With r2SCAN+D4, we obtain for alpha-titanium carbosilicide an incompressibility of 197 GPa. Measurements on it find a bulk modulus of 185.6 GPa.
Calculations on BaZnF₄ (barium zinc fluoride) (Cmc2₁) with revPBE yield an incompressibility of 50 GPa.
With r2SCANh, we obtain for brownmillerite dicalcium ferrite an incompressibility of 142 GPa.
With vdW-DF3-opt2, under hydrostatic pressure, we obtain for tetragonal spinel manganomanganic oxide an incompressibility of 128 GPa. As measured, Mn3O4 (I41/amd) has a bulk modulus of 137 GPa (hausmannite, powder, isothermal, pressure derivative assumed 4, static compression).
With optB86b-vdW, we obtain for rutile-type cobaltous fluoride an incompressibility of 111 GPa. Experiment gives it a bulk modulus of 110.41 GPa (rutile, 298 K, adiabatic, Hill average from single-crystal elastic constants, ultrasonic pulse).
Calculations on Mn₂SiO₄ (dimanganese silicate) (Pnma) with vdW-DF2 yield an incompressibility of 109 GPa. In experiments on it, the bulk modulus is 128 GPa (298 K, isothermal).
Calculations on Y₃Fe₅O₁₂ garnet with r2SCAN+rVV10 yield an incompressibility of 170 GPa. In the lab, Y3Fe5O12 (Ia-3d) shows a bulk modulus of 163.97 GPa (garnet, cubic, 293 K, adiabatic, from single-crystal elastic constants, ultrasonic pulse).
Calculations on Mn5Si3O12 (Ia-3d) with PBE0 yield an incompressibility of 150 GPa. Experimentally, it has a bulk modulus of 151.6 GPa (garnet, single crystal, K0' = 6.4, high-pressure X-ray diffraction).
Calculations on Al (aluminium) (Fm3̄m) with revPBE yield an incompressibility of 77 GPa. Experimentally, it has a bulk modulus of 75 GPa (adiabatic).
Calculations on rock-salt caesium hydride with vdW-DF-cx yield an incompressibility of 10 GPa. Measurements on it find a bulk modulus of 8 GPa (powder, high-pressure X-ray diffraction).
Calculations on NaCl-type caesium fluoride with BEEF-vdW yield an incompressibility of 18 GPa. As measured, it has a bulk modulus of 25 GPa.
Calculations on wolframite-type magnesium wolframate (P2/c) with BLYP, under hydrostatic pressure yield an incompressibility of 124 GPa. As measured, MgWO4 (P2/c) has a bulk modulus of 160 GPa (wolframite, powder, high-pressure x-ray diffraction).
With BEEF-vdW, we obtain for cubic Laves phase yttrium dialuminide an incompressibility of 83 GPa. Measurements on it find a bulk modulus of 80 GPa.
Calculations on PdCrO2 (R-3m) with revPBE, Reuss's bound, as under hydrostatic pressure yield an incompressibility of 145 GPa.
With B3LYP, we obtain for half-Heusler niobium iron antimonide an incompressibility of 169 GPa.
With BLYP, we obtain for hexagonal close-packed elemental terbium an incompressibility of 38 GPa. As measured, Tb (P63/mmc) has a bulk modulus of 39.9 GPa.
With PBE0, we obtain for C11b tungsten silicide an incompressibility of 245 GPa. Experimentally, it has a bulk modulus of 222 GPa.
With AM05, we obtain for PbBrF (lead bromide fluoride) (P4/nmm) an incompressibility of 23 GPa.
Calculations on Cr (elemental chromium) (Im3̄m) with rev-vdW-DF2 yield an incompressibility of 217 GPa. In the lab, Cr (Im-3m) shows a bulk modulus of 160 GPa (bcc).
Calculations on ReB₄ (rhenium tetraboride) (P6₃/mmc) with PET-OMAD, Reuss's bound at 300 K, on a structure that the potential relaxed and DFT didn't yield an incompressibility of 257 GPa.
Calculations on 2H-stannic sulfide (P3̄m1) with PBEsol, Reuss's bound, as under hydrostatic pressure yield an incompressibility of 11 GPa. Experimentally, it has a bulk modulus of 27.9 GPa.
With r2SCAN, Reuss's bound at 300 K, we obtain for α-dilithium oxide an incompressibility of 78 GPa. Measurements on it find a bulk modulus of 82 GPa (300 K, from elastic constants by inelastic neutron scattering).
Calculations on neighborite (sodium magnesium trifluoride) with PET-OMAD, Reuss's bound at 300 K, on a structure that the potential relaxed and DFT didn't yield an incompressibility of 64 GPa. Experiment gives NaMgF3 (Pnma) a bulk modulus of 75.6 GPa (single crystal, Brillouin scattering).
With r2SCAN+U, Reuss's bound, as under hydrostatic pressure, we obtain for BiMn₂O₅ (Pbam) an incompressibility of 137 GPa. As measured, it has a bulk modulus of 138 GPa (synchrotron powder XRD in diamond anvil cell).
Calculations on manganese(II) metasilicate clinopyroxene with SCAN, Reuss's bound, as under hydrostatic pressure yield an incompressibility of 81 GPa. As measured, MnSiO3 (P21/c) has a bulk modulus of 102 GPa (clinopyroxene P21/c).
With revPBE, we obtain for rutile zinc(II) fluoride an incompressibility of 82 GPa. As measured, it has a bulk modulus of 105.2 GPa (adiabatic).
With BLYP, we obtain for AlB2-type chromium diboride (P6/mmm) an incompressibility of 226 GPa. When it is measured, the bulk modulus is 230 GPa (powder, high-pressure X-ray diffraction).
Calculations on rock-salt EuTe (Fm-3m) with PET-OMat, Reuss's bound at 300 K, on a structure that the potential relaxed and DFT didn't yield an incompressibility of 32 GPa. Experimentally, it has a bulk modulus of 40 GPa (high-pressure compression).
Calculations on alpha-dicobalt silicate with PBE0 yield an incompressibility of 147 GPa. Experimentally, it has a bulk modulus of 148 GPa (olivine, single crystal, 298 K, adiabatic).
Calculations on B2 TiCo with r2SCANh yield an incompressibility of 156 GPa. In the lab, it shows a bulk modulus of 154 GPa.
With r2SCAN+D4, we obtain for hexagonal ReB2 (P63/mmc) an incompressibility of 360 GPa. When ReB2 (P63/mmc) is measured, the bulk modulus is 334 GPa.
Calculations on α-Mg3Bi2 (P-3m1) with rVV10 yield an incompressibility of 35 GPa. Experimentally, it has a bulk modulus of 37 GPa (trigonal CaAl2Si2-type, 300 K, equation of state fit to powder XRD).